Computed values

At the SevenNet-0 (machine-learned potential) level, NiAg2Mn2O6 (space group R3) (at 6 GPa) shows a volume of 11.4 Å³/atom.
At the DFT-r2SCAN level, Sc₄SnAsTe₂ (space group #10) shows a volume of 24.3 Å³/atom.
According to MEAM (force field), R-phase NiTi (space group #147) has a volume of 13.5 Å³/atom. As measured, it has a volume of 13.66 Å³/atom (diffraction).
At the DFT-r2SCAN level, MgGaScSe₂STe (space group #1) shows a volume of 28.3 Å³/atom.
According to DFT-r2SCAN, chalcopyrite CuBSe2 (space group I-42d) (at 3 GPa) has a volume of 16.4 Å³/atom.
At the DFT-PBEsol level, Ag₂InGaO₄ (space group #164) shows a volume of 13.3 Å³/atom.
According to DFT-HSE06, Ruddlesden–Popper Sr₃Ru₂O₇ (space group #139) has a volume of 13.0 Å³/atom. Experiment gives it a volume of 12.96 Å³/atom (diffraction).
According to rev-vdW-DF2, PtWS₄ (space group #12) has a volume of 18.9 Å³/atom.
At the SevenNet-0 (machine-learned potential) level, Hg₂Be₃Se₃Te₂ (space group #8) (-1% axial strain in the [010] direction) shows a volume of 24.0 Å³/atom.
According to MS0, AuCd2InSe4 (space group I-42m) has a volume of 28.1 Å³/atom.
According to DFT-r2SCAN, Ti₃C₂As (space group #194) ((101̄0) biaxial strain, ε = -1%) has a volume of 12.1 Å³/atom.
At the DFT-r2SCAN level, SrCu₂GeSb₂ (space group #164) ((0001) biaxial strain, ε = +2%) shows a volume of 23.1 Å³/atom.
According to HSE06+D3(BJ), C₅₀H₆₀N₄S₂ (space group #2) (at 4 GPa) (remark: doubtful: the cell isn't fully relaxed) has a volume of 7.5 Å³/atom. When C50H60N4S2 (P-1) at ambient pressure is measured, the volume is 9.71 Å³/atom (293 K, diffraction).
At the BEEF-vdW level, Mn₄CuGaC₂ (space group #187) shows a volume of 11.2 Å³/atom.
At the MACE-MPA-0+D3(BJ) (machine-learned potential) level, Ca₂MoO₅ (space group #107) shows a volume of 17.1 Å³/atom.
At the PET-OMat-S+D3(BJ) (machine-learned potential) level, C₈H₉NSe (space group #2) ((001) biaxial strain, ε = +0.75%) (remark: doubtful: the cell isn't fully relaxed) shows a volume of 10.2 Å³/atom.
At the r2SCANh level, Ag₃PO₄ (space group #121) shows a volume of 14.2 Å³/atom. In experiments on Ag3PO4 (P-43n), the volume is 13.68 Å³/atom (diffraction).
At the SG4 level, Ba4NiP (space group P2/m) shows a volume of 44.6 Å³/atom.
At the SevenNet-0 (machine-learned potential) level, Ti₃Pt₃GeSi₂ (space group #44) shows a volume of 17.4 Å³/atom.
According to DFT-PBEsol, YNi₄InAl₂ (space group #166) has a volume of 15.3 Å³/atom.
According to r2SCAN+rVV10, C₆H₄BrNO₃ (space group #14) (at 2 GPa) has a volume of 10.4 Å³/atom. As measured, C6H4BrNO3 (P21/c) at ambient pressure has a volume of 12.58 Å³/atom (293 K, diffraction).
According to PET-OMAD-S (machine-learned potential), ZnRhTe (space group F-43m) (-1.2% biaxial strain in the (110) plane) has a volume of 18.8 Å³/atom.
According to DFT (LDA), CO₂ (space group #136) has a volume of 12.0 Å³/atom. Measurements on CO2 (Pa-3) find a volume of 14.82 Å³/atom (150 K, diffraction).
According to DFT-PBEsol, K₄Ag₃AuZr₂S₈ (space group #5) (-0.8% axial strain in the [001] direction) has a volume of 25.2 Å³/atom.
At the DFT-HSE06 level, Sc5P4S (space group I4/mmm) shows a volume of 18.4 Å³/atom.
At the DFT-HSE06 level, Ag₃CuSe₂ (space group #155) ((112̄0) biaxial strain, ε = -0.5%) shows a volume of 21.4 Å³/atom.
At the r2SCAN+rVV10 level, Pt₃S₅Se (space group #146) shows a volume of 19.2 Å³/atom.
According to SCAN, MnRu2Zn (space group Fm-3m) (remark: not the ground state; doubtful) has a volume of 13.1 Å³/atom.
At the DFT-PBEsol level, L12 PtNi3 (space group Pm-3m) shows a volume of 11.7 Å³/atom.
At the DFT-HSE06 level, Sc₂S₃ (space group #70) ((001) biaxial strain, ε = +2.4%) shows a volume of 22.1 Å³/atom.
At the rev-vdW-DF2 level, VMoNbS₆ (space group #8) shows a volume of 17.8 Å³/atom.
At the GFN1-xTB (tight binding) level, Pb2SeTe (space group Fd-3m) shows a volume of 27.9 Å³/atom.